CdNa<sub>2</sub>Br<sub>4</sub> (Cmmm, No. 65), -0.75% [001] uniaxial strain by Hartree-Fock => onset of strong absorption (10 per μm) 11.45 eV, reflectance at 589 nm 4.021 %, refractive index at 589 nm 1.502, extinction coefficient at 589 nm 0.000, refractive index at 193 nm 1.570, extinction coefficient at 193 nm 0.000
GaHf<sub>4</sub>S<sub>8</sub> (F-43m, No. 216) by TPSS (remark: doubtful: it includes the strain energy of another functional's geometry) => energy of formation -1.42 eV/atom
AlGaSSe2 (Cm), Cm order with 57% unlike pairs by DFT-HSE06 => energy of formation -0.88 eV/atom
Ga<sub>5</sub>NiMoHf (Pmm2, No. 25) by DFT-r2SCAN => density of states within about 0.2 eV of the Fermi level 0.488 states/eV per atom
orthorhombic tridymite (SiO<sub>2</sub>) (C222<sub>1</sub>, No. 20), (010) plane strained biaxially by +2.4%, remaining dimensions unchanged by TM => energy relative to the unstrained cell 1.098 meV/atom, mean in-plane stress, positive in tension 0.881 GPa
PbRhIrSc<sub>3</sub> (P4mm, No. 99) by DFT-PBEsol => density of states within about 0.4 eV of the Fermi level 0.554 states/eV per atom, energy relative to the I4/mmm order with 100% unlike pairs 5.416 meV/atom
Fe<sub>2</sub>La<sub>2</sub>SiGe<sub>3</sub> (Cm, No. 8) by DFT-PBEsol => density of states within about 0.4 eV of the Fermi level 0.600 states/eV per atom, energy relative to the Pm order 31.27 meV/atom
Y<sub>5</sub>As (R-3m, No. 166) by SevenNet-l3i5 (machine-learned potential) => bulk modulus 46 GPa
Al<sub>6</sub>Cu<sub>2</sub>CoIr (P3m1, No. 156), shear strain of +6.75% between the [0001] and [1-100] directions by DFT (LDA) => density of states within about 0.2 eV of the Fermi level 0.261 states/eV per atom
PtS<sub>2</sub> (R-3m, No. 166), external pressure of 4 GPa by DFT (LDA) => volume 19.5 Å³/atom; vs experiment: PtS2 (P-3m1) at ambient pressure: volume 18.26 Å³/atom (diffraction)
NbZrSi<sub>2</sub>Sb<sub>2</sub> (P4mm, No. 99) by MS-PBEl => density of states within about 0.2 eV of the Fermi level 0.266 states/eV per atom
InAlO3 (R3c), -2% biaxial strain in the (10-10) plane by DFT-HSE06 => computed band gap 4.17 eV